DFT results

Formula & Space group & Case & Functional & Remark & Result & lab value \\
\hline
BABF (BaAl(BO3)F2) & P-62c, hexagonal & - & hybrid DFT (HSE06) & - & calculated lowest direct bandgap 8.40 eV & optical gap = 7.52 eV (UV absorption edge) \\
ZrIn intermetallic & P4/mmm, tetragonal & - & r²SCAN+rVV10 & - & net magnetic moment μ 0.00 μB per atom & - \\
Zn2Si3O8 & P4332, cubic & - & HSE06, on the structure from r²SCAN & - & HSE06 electronic dielectric constant 3.15 & - \\
scandium titanium oxide Sc2TiO5 & Cmcm, orthorhombic & - & the Bethe-Salpeter equation (on r²SCAN's bands) & - & BSE-calculated electron–hole binding energy of the lowest-lying spin-singlet exciton 1.104 eV; E(first bright exciton) − E(S_1) 27 meV; offset above S_1 of the lowest singlet exciton that is not optically dark 27 meV; total oscillator strength f_tot of the first bright exciton 0.13 per nm³; oscillator strength of the first bright exciton along its strongest polarization direction 0.4 per nm³; singlet–triplet energy gap ΔE_ST 88.3 meV & - \\
scandium copper germanide ScCuGe & P-62m, hexagonal & - & DFT (r2SCAN) & - & ratio of the two largest principal plasma energies (smaller/larger) 0.61; solar absorptivity of a planar surface 50 %; T_vis (daylight, 10 nm thick film) 24 %; negative of the ratio of the real to the imaginary part of the permittivity at 633 nm 0.00; reflectivity at 633 nm 49 %; reflectance difference between polarizations at 633 nm 1 points & - \\
Mg2Au & I4/mcm & (312) surface & DFT (r2SCAN) & - & work function φ 3.85 eV & - \\
zircon scandium vanadate & - & - & DFT (r2SCAN) & - & phononic thermal conductivity κ_ph parallel to the crystallographic a axis at 300 K from the BTE at the r2SCAN level 3.96 W/m-K; BTE-calculated b-direction phonon thermal conductivity κ_ph at 300 K in r2SCAN 3.96 W/m-K; κ_L,c(300 K) from DFT (r2SCAN) + phonon BTE 3.79 W/m-K; phonon mean-free-path at a normalised accumulated thermal conductivity of 0.5 at 300 K (Peierls–Boltzmann equation, r²SCAN) 3.3 nm; directionally averaged lattice thermal conductivity κ_l at 300 K for a monoisotopic composition (Peierls–Boltzmann equation, r2SCAN) 3.90 W/m-K; relative weight of four-phonon processes in the scattering of heat-conducting phonons at 300 K (r2SCAN Boltzmann transport) 14.6 % & - \\
chalcopyrite MgSnAs2 & I-42d & temperature: 300, grain: 2 & Boltzmann equation in r²SCAN+rVV10 & - & BTE-calculated mean phonon thermal conductivity κ_ph at 300 K using the r²SCAN functional 12.99 W/m-K; lattice thermal conductivity along the least conductive direction at 300 K (BTE, r2SCAN) 12.78 W/m-K; κ_L,max/κ_L,min at 300 K (r2SCAN, BTE) 1.05; mean ratio of phonon line width to phonon frequency at 300 K (DFT-BTE, r2SCAN) 0.77 %; r2SCAN BTE coherent share of κ_lat at 300 K 0.94 %; r2SCAN-BTE mean phonon thermal conductivity κ_ph at 300 K with 2 nm grains 0.626 W/m-K & - \\
Er2CuGa intermetallic & P4/mmm, tetragonal & - & DFT (r2SCAN) & - & minimum over directions of the r2SCAN phonon-limited resistivity ρ at 300 K 33.37 μΩ·cm & - \\
zinc indium tin phosphide ZnIn2SnP4 & I-42m, tetragonal & - & full matrix elements in PBEsol, on HSE06's bands & - & μ_p (full-matrix-element calculation) 250 cm²/Vs & - \\
bismuth scandium telluride BiSc4Te3 & R-3m, rhombohedral & - & r²SCAN, for the best-conducting or the mean polarisation & above a zero of ε1 at 1.28 eV that is too damped to count & lowest plasmon energy for the most conductive or the average polarisation 16.24 eV & - \\
BaCaFeN2 & C2/m & (11-2) surface & DFT (r2SCAN) & - & surface energy γ 0.69 J/m^2 & - \\
iron dititanate (FeTi2O5) & Cmcm, orthorhombic & - & a learned potential, harmonic, on a structure that the potential relaxed and DFT didn't & - & lowest Γ-point optical phonon frequency from a machine-learned potential (negative if imaginary) 100 1/cm; maximum phonon frequency at Γ from a machine-learned interatomic potential (no NAC) 778 1/cm; lowest phonon frequency at cell-doubling wavevectors from a machine-learning potential (negative if imaginary) 62 1/cm; largest imaginary phonon frequency from a machine-learning potential (given as negative, 0 if none) 0 1/cm; maximum phonon frequency (machine-learning potential) 869 1/cm; average phonon frequency from a machine-learning interatomic potential 379.5 1/cm & - \\
fergusonite gadolinium tantalate & C2/c, monoclinic & - & DFT (r2SCAN) & - & phonon mean-free-path at a normalised accumulated thermal conductivity of 0.5 at 300 K (Peierls–Boltzmann equation, r²SCAN) 24.3 nm; relative weight of four-phonon processes in the scattering of heat-conducting phonons at 300 K (r2SCAN Boltzmann transport) 5.7 % & - \\
TeO3 & R-3c & - & an optimally tuned hybrid with spin-orbit coupling & - & calculated bandgap 3.51 eV & band gap = 3.25 eV (VF3-type rhombohedral (phase I, beta-TeO3), powder) \\
thallium tantalum selenide (Tl3TaSe4) & I-43m, cubic & - & hybrid DFT (HSE06) & - & calculated bandgap 2.78 eV & - \\
Y3Se2S & Immm, orthorhombic & - & r²SCAN+rVV10 & - & volume 22.8 Å3/atom & - \\
NbFe3Ni12 intermetallic & Im-3m, cubic & (211) surface plane & DFT (r2SCAN) & - & surface energy γ 2.60 J/m^2 & - \\
Mn5Ga & Cmmm & - & DFT (r2SCAN) & - & imaginary part of the interband dielectric function averaged over 800–2500 nm 34.3; average C_abs/V of a small sphere in water (λ = 700–1350 nm) 7.9 μm² per μm³; average C_abs/V of a small sphere in water (λ = 400–700 nm) 17.5 μm² per μm³ & - \\
Rb2Li2GeO4 & P-1 & - & DFT (r2SCAN) & - & bulk elastic modulus 48 GPa & - \\
praseodymium monosilicide (PrSi) & Pnma, orthorhombic & - & isotropic Eliashberg theory in PBEsol & - & superconducting T_c within the isotropic approximation to Eliashberg theory 0.3 K & - \\
Y2TeO6 (102) surface & P212121, orthorhombic & - & DFT (r2SCAN) & - & surface energy γ 1.25 J/m^2 & - \\
tantalum boride Ta3B2 & P4/mbm, tetragonal & - & DFT (r2SCAN) & - & volume 12.6 Å3/atom & - \\
CdMgGe2P4 & I-4, tetragonal & - & r²SCAN+rVV10 & - & phononic thermal conductivity κ_ph parallel to the crystallographic a axis at 300 K from the BTE at the r2SCAN level 13.90 W/m-K; BTE-calculated b-direction phonon thermal conductivity κ_ph at 300 K in r2SCAN 13.90 W/m-K; κ_L,c(300 K) from DFT (r2SCAN) + phonon BTE 12.83 W/m-K; phonon mean-free-path at a normalised accumulated thermal conductivity of 0.5 at 300 K (Peierls–Boltzmann equation, r²SCAN) 291.1 nm; directionally averaged lattice thermal conductivity κ_l at 300 K for a monoisotopic composition (Peierls–Boltzmann equation, r2SCAN) 14.21 W/m-K; relative weight of four-phonon processes in the scattering of heat-conducting phonons at 300 K (r2SCAN Boltzmann transport) 8.9 % & - \\
Sm3Mg4Ga4 & Immm & (121) surface & DFT (r2SCAN) & - & work function φ 3.83 eV & - \\
CaLaSn2 & Amm2 & - & the Boltzmann equation for a metal (r²SCAN, scaled by Ziman's formula, with PBEsol's spin-orbit correction) & - & r2SCAN Ziman electron-phonon resistivity at 77 K, SOC-corrected where applicable 17.52 μΩ·cm & - \\
Zr3Ru & I-42m & (210) surface & DFT (r2SCAN) & - & surface energy γ 1.74 J/m^2 & - \\
Na3CuO2 & P42/mnm & - & DFT (r2SCAN) & - & shear modulus 17 GPa; E-modulus 46 GPa & - \\
silver ditungstate (Ag2W2O7) & P-1, triclinic & - & DD-r²SCANH with spin-orbit coupling & - & calculated bandgap 3.42 eV & - \\
Rb3Tl3Bi2 & Cmcm & - & DFT (r2SCAN) & - & density 5.94 g/cm³; formation energy ΔE_cp relative to the most competing phases 7 meV per atom; cohesion energy 1.97 eV per atom & - \\
barium niobium sulfide Ba3Nb2S7 & I4/mmm, tetragonal & - & DFT (r2SCAN) & - & E_form -1.84 eV per atom & - \\
Pd7Au5 intermetallic & C2/m, monoclinic & - & r²SCAN+rVV10 & - & bulk elastic modulus 183 GPa & - \\